Computed values

With MACE-MPA-0 (machine-learned potential), we obtain for monoclinic NiCu3 [C2/m] (+0.75% equibiaxial strain in (001)) a V/N of 12 Å³ per atom.
With PET-MAD-S 1.6 (machine-learned potential), we obtain for 9R Li [R-3m] a V/N of 21 Å³ per atom. In the lab, it shows a volume of 21.06 Å³/atom (20 K, diffraction).
Calculations on rhombohedral Hf3Mo3Sn2 [R32] (-1.2% equibiaxial strain in (11-20)) with r2SCAN meta-GGA yield a V/N of 19 Å³ per atom.
Calculations on Nb2O5 [I4/mmm] with r2SCAN meta-GGA yield a V/N of 19 Å³ per atom. Experimentally, Nb2O5 (C2/c) has a volume of 11.91 Å³/atom (diffraction).
With GGA-PBEsol, we obtain for Ru2PtAgAl [I4mm] a V/N of 14 Å³ per atom.
Calculations on tetragonal InAlSb2 [P-4m2] (-1.5% equibiaxial strain in (001)) with MACE-MPA-0 (machine-learned potential) yield a V/N of 32 Å³ per atom.
With GGA-PBEsol, we obtain for LiNiO2 [C2/m] a V/N of 8 Å³ per atom.
With GGA-PBEsol, we obtain for monoclinic In3AlGaSb5 [Cm] a V/N of 32 Å³ per atom.
Calculations on rhombohedral SnGe5Si2 [R3m] (under 3 GPa) with PET-OMat-S (machine-learned potential) yield a V/N of 23 Å³ per atom.
Calculations on monoclinic HfPtSe4 [P2/m] with PBE+D3(BJ) yield a V/N of 22 Å³ per atom.
Calculations on trigonal GeSSe [P-3m1] with PBE+D3(BJ) yield a V/N of 21 Å³ per atom.
Calculations on rhombohedral NaCrSe2 [R-3m] with GGA-PBE yield a V/N of 21 Å³ per atom. In experiments on NaCrSe2 (R-3m), the volume is 20.34 Å³/atom (4 K, diffraction).